First-principles data

Q: What does HSE06 hybrid DFT give for a neutral Mg vacancy (V$_{\mathrm{Mg}}$) (site 1 of 4) in ZnCdMg$_2$O$_4$ in No. 6 (32-atom host supercell)?
A: The calculated gap between filled and empty levels is 1.111 eV, the net spin moment of the cell is 2 μB and the largest spin moment on one atom is 0.641 μB.

Task: estimate the GGA-PBEsol result for a neutral Al vacancy (site 2 of 2) in GaAl2N3 in P31m (36-atom cell) (remark: doubtful: two programs disagree under PBEsol).
Answer: net spin moment of the cell 3 μB

Q: What does r2SCAN+D3(BJ) give for Ge at the N position (Ge$_{\mathrm{N}}$) (4-fold site) in N$_2$H$_3$I$_3$ in No. 11 (1 out of 8) (remark: doubtful)?
A: The substitution energy is -2.5 eV.

Q: What does HSE06 hybrid DFT give for a two-dimensional structure of MgGe$_2$I$_6$ in No. 12 (1-layer)?
A: The ionization potential is 6.2 eV.

Task: estimate the HSE06 hybrid DFT result for La2Ir4CuSi3 in P-4m2.
Answer: density of states within about 0.4 eV of the Fermi level 0.408 states/eV per atom

Task: estimate the HSE06 hybrid DFT result for a (010) slab of AuAsTe (thickness ≈ 8 Å, indices referred to the ordered cell, P substituted for the outermost As).
Answer: calculated band gap 0.0 eV

Task: estimate the r2SCAN+D3(BJ) result for Se substituting for Te (site 5 of 5) in Bi2Sb2STe5 in Cm (1 in 15) (remark: doubtful).
Answer: substitution energy -0.1 eV

Q: What does HSE06 hybrid DFT give for Sn at the Si position (Sn$_{\mathrm{Si}}$) (site 1 of 7) in 21R-silicon carbide (14.3% Sn doping)?
A: The lattice constant a is 3.143 Å, the lattice constant c is 54.18 Å, the mean distance from the doped site to its 4 nearest neighbours is 2.074 Å and the change in volume per atom is 7.329 %.

Q: What does DFT-LDA give for Si at the Al position (Si$_{\mathrm{Al}}$) (site 2 of 4) in Al$_7$GaP$_8$ in No. 111 (1 out of 14)?
A: The calculated widest gap near the Fermi level is 1.279 eV and the calculated gap between filled and empty levels is 0.000 eV.

Task: estimate the GGA-PBEsol result for AlGaSSe$_2$ in No. 9.
Answer: calculated widest gap near the Fermi level 2.060 eV and calculated gap between filled and empty levels 2.060 eV

Task: estimate the r2SCAN meta-GGA result for AgCu$_5$O$_2$ in No. 8.
Answer: calculated band gap 0.0 eV

Task: estimate the r2SCAN meta-GGA result for BaSrGe3 in Cmcm.
Answer: formation energy -0.6 eV per atom

Task: estimate the GGA-PBEsol result for Mn2NiPd9Ga2 in Cm (close pair) (remark: doubtful).
Answer: net spin moment of the cell 16.48 μB and interaction energy of the pair (negative for attraction) 0.031 eV

Task: estimate the r2SCAN meta-GGA result for Al$_2$Au$_2$MgBa(11$\bar{2}$0) in No. 164 (slab thickness = 9.0 Å).
Answer: density of states within about 0.2 eV of the Fermi level 0.406 states/eV per atom

Q: What does WC give for Cr$_8$W(110) in No. 139 (slab thickness = 12.1 Å)?
A: The work function is 4.7 eV.

Task: estimate the r2SCAN meta-GGA result for CuAg$_4$(110) in No. 47 (slab thickness = 9.1 Å).
Answer: mean distance to the nearest neighbour 2.744 Å, distance between the film's outermost nuclei 7.045 Å and shortest distance between two atoms 2.591 Å

Q: What does r2SCAN meta-GGA give for Ni$_3$TlO$_6$(100) in No. 12 (slab thickness = 9.4 Å)?
A: The net magnetic moment is 0.2 μB per atom.

Q: What does BEEF-vdW give for a neutral Se vacancy (V$_{\mathrm{Se}}$) (site 4 of 5) in BiSn$_2$SbSe$_5$ in No. 8 (relative to the pure elements, supercell of 36 atoms) (remark: doubtful: it includes the strain energy of another functional's geometry)?
A: The formation energy is 1.5 eV.

Q: What does GGA-PBEsol give for trirutile V$_2$WO$_6$?
A: The density of states within about 0.4 eV of the Fermi level is 0.565 states/eV per atom, the spin polarisation near the Fermi level is 45.67 % and the largest spin moment on one atom is 1.280 μB.
Experiment gives it an ordered moment of 0.9 μB (for V, neutron powder diffraction).

Task: estimate the r2SCAN meta-GGA result for Ga substituting for C in CN in Pnnm (1 in 32).
Answer: calculated widest gap near the Fermi level 2.906 eV and calculated gap between filled and empty levels 0.132 eV

Task: estimate the rVV10 result for Mg$_2$BrI$_3$ in No. 6.
Answer: calculated smallest direct gap 3.183 eV

Task: estimate the r2SCAN meta-GGA result for GaAuCa$_2$(010) in No. 38 (slab thickness = 4.1 Å).
Answer: mean distance to the nearest neighbour 2.754 Å, distance between the film's outermost nuclei 3.083 Å and shortest distance between two atoms 2.541 Å

Task: estimate the r2SCAN meta-GGA result for N at the O position (N$_{\mathrm{O}}$) (next to 1 Mo) in molybdenum trioxide in No. 52 (1 out of 24).
Answer: lattice constant a 5.575 Å, lattice constant b 7.212 Å, lattice constant c 5.434 Å, mean distance from the doped site to its nearest neighbour 1.801 Å and change in volume per atom -0.515 %

Q: What does PET-MAD-S 1.6 (machine-learned potential) give for PtRh(10$\bar{1}$1) in No. 166 (slab thickness = 7.0 Å)?
A: The surface energy is 2.2 J/m².